DFT (PBEsol) gives a 2D slab of Ge<sub>2</sub>SSe an ionization energy of 4.4 eV.
DFT (PBE) predicts that Cu2IrOsO6 [R-3] has a density of 9.409 g/cm³, a mean distance to the nearest neighbour of 1.934 Å, a lattice constant a of 5.192 Å, a lattice constant c of 13.73 Å, a mean distance from Os to its 6 nearest neighbours of 1.974 Å and a mean distance from Ir to its 6 nearest neighbours of 2.036 Å.
SCAN gives a sheet of BN [P-6m2] (1 layer) a calculated smallest direct gap of 5.260 eV. In experiments on BN (hexagonal (layered), P63/mmc), the smallest direct gap is 6.42 eV (film, 300 K, photocurrent excitation spectroscopy).
DFT (PBEsol) gives Cl replacing Se (next to 1 Pt and 2 Zr) in a sheet of PtZrS<sub>2</sub>Se<sub>2</sub> (25% Cl) (remark: doubtful) a work function of 5.8 eV.
DFT-LDA predicts that a (001) film of SnBi (about 10 Å thick, with Al for the outermost Sn) has a work function of 4.5 eV.
DFT (PBEsol) gives a neutral Mg monovacancy (site 2 of 2) in Mg<sub>2</sub>GeSiO<sub>6</sub> [R3, no. 146] (40-atom cell, from the pure elements) a defect formation energy of 8.7 eV.
DFT-LDA predicts that a sheet of Sb2Se3 has a lattice constant a of 3.948 Å, a lattice constant b of 9.562 Å and a height between the outermost atoms of 6.194 Å.
SevenNet-0 (machine-learned potential) gives CoSe [P63/mmc] an energy of formation of -0.2 eV/atom. In experiments on it, the formation enthalpy is -14.6 kcal/mol (298 K).
PET-OMat-S (machine-learned potential) predicts that GaAl<sub>3</sub>Co<sub>4</sub> [Im-3m, no. 229] has a shear modulus (Hill average) of 90.58 GPa, a Young's modulus (Hill average) of 231.7 GPa, a highest zone-centre vibration of the computed cell of 374.9 cm⁻¹, an energy of mixing from CoGa and CoAl in the Pm-3m structure of -0.389 meV/atom, a Poisson's ratio (Hill average) of 0.279 and a longitudinal speed of sound in a polycrystal of 6.559 km/s.
DFT (PBE) predicts that a neutral Si monovacancy (4-fold site) in NiCoSi<sub>4</sub> [R-3m, no. 166] (24-atom cell) has a density of states within about 0.4 eV of the Fermi level of 0.328 states/eV per atom.
DFT (PBE) gives NiCsCl<sub>3</sub> [P6<sub>3</sub>/mmc, no. 194] an elastic constant C44 of 3.26 GPa, a largest spin moment on one atom of 1.485 μB, a Poisson's ratio (Hill average) of 0.305, a longitudinal speed of sound in a polycrystal of 2.592 km/s, a transverse speed of sound in a polycrystal of 1.372 km/s and an elastic Debye temperature of 150.0 K. In experiments on NiCsCl3 (P63/mmc), the C44 is 6 GPa (295 K, ultrasonic phase comparison) and the ordered moment is 0.9 μB (for Ni, neutron diffraction).
DFT (PBE) predicts that a (100)-oriented surface of MnP-type NiSi (7.7 Å film) (remark: doubtful: it includes the strain energy of another functional's geometry) has a surface energy of 2.1 J/m2.
r2SCAN+D3(BJ) gives Zn substituting for Ga (site 1 of 2) in InGaSe2 [P3m1] (1 in 8) (remark: doubtful) a substitution energy of 0.5 eV.
DFT-LDA predicts that hexagonal close-packed Al has a volume of 16 Å³/atom. In the lab, Al (Fm-3m) shows a volume of 16.60 Å³/atom (diffraction).
PBE+D3(BJ) gives 1T-Nb<sub>2</sub>CS<sub>2</sub> a volume of 15 Å³/atom. As measured, Nb2CS2 (P-3m1) has a volume of 15.82 Å³/atom (diffraction).
Stillinger-Weber (force field) gives Cd<sub>5</sub>S<sub>2</sub>SeTe<sub>2</sub> [R3m, no. 160] (remark: without LO-TO splitting) a top optical phonon of 349 cm-1.
HSE06@PBE gives a (100)-oriented surface of CdBa<sub>2</sub>As<sub>2</sub> [Cmc2<sub>1</sub>, no. 36] (4.6 Å film) an ionization energy of 3.0 eV.
hybrid DFT (HSE06) predicts that TiBaO<sub>3</sub> [Pm, no. 6] has a calculated widest gap near the Fermi level of 3.567 eV and a calculated gap between filled and empty levels of 3.567 eV. Measurements on TiBaO3 (perovskite, P4mm) find a band gap of 3.22 eV.
LAK gives a (10-11)-oriented surface of TiO<sub>2</sub> [P6<sub>2</sub>22, no. 180] (7.8 Å film) an ionization energy of 8.3 eV. Experiment gives TiO2 (phase not stated) an ionisation energy of 7.3 eV.
AM05 predicts that Hf replacing Ti in Ni<sub>16</sub>Ti<sub>6</sub>Ge<sub>7</sub> [Fm-3m, no. 225] (1 in 6) has a density of states within about 0.4 eV of the Fermi level of 0.697 states/eV per atom.
PET-MAD-S 1.6 (machine-learned potential) predicts that neutral Sn on the Ge site (site 5 of 9) in SnGe<sub>9</sub>Si<sub>2</sub> [P3m1, no. 156] (36-atom cell, from the pure elements) has a defect formation energy of 0.3 eV.
DFT (r2SCAN) predicts that a neutral Ti monovacancy in Al<sub>6</sub>TaTi [Cmmm, no. 65] (32-atom cell) has a density of states within about 0.4 eV of the Fermi level of 0.271 states/eV per atom.
DFT (r2SCAN) gives a (100)-oriented surface of LaBC [I4mm, no. 107] (6.0 Å film) a work function of 3.4 eV.
SevenNet-l3i5+D3(BJ) (machine-learned potential) gives M-TaYO<sub>4</sub> an energy of formation of -3.3 eV/atom. Measurements on TaYO4 (C2/c) find a formation enthalpy of -2067 kJ/mol, or -3.571 eV/atom (powder, 298 K, oxide melt solution calorimetry).